First-principles data

formula & space group & case & theory & remark & result & expt. \\
\hline
hexagonal digallium trisulfide & P6$_1$ & manganese-for-gallium substitution (site 1 of 2), sublattice concentration 1/12 & DD-r²SCANH & doubtful & calculated max. energy gap near E$_F$ 1.953 eV & undoped Ga2S3 (Cc): band gap 3.2 eV \\
LaOAt & - & selenium-for-oxygen substitution in a sheet, sublattice concentration 1/8 & HSE12 & - & calculated max. energy gap near E$_F$ 4.329 eV; calculated highest occupied to lowest unoccupied eigenvalue gap 4.329 eV & - \\
lithium triniobate & Cm & lead-for-lithium substitution, sublattice concentration 1/4 & DD-RSH-CAM & - & calculated max. energy gap near E$_F$ 2.525 eV; calculated highest occupied to lowest unoccupied eigenvalue gap 0.000 eV & undoped LiNb3O8 (P21/c): band gap 3.89 eV (powder, optical absorption edge) \\
Ba3Se2Po & P-3m1 & - & HSE06 & - & calculated max. energy gap near E$_F$ 2.140 eV; calculated highest occupied to lowest unoccupied eigenvalue gap 2.140 eV & - \\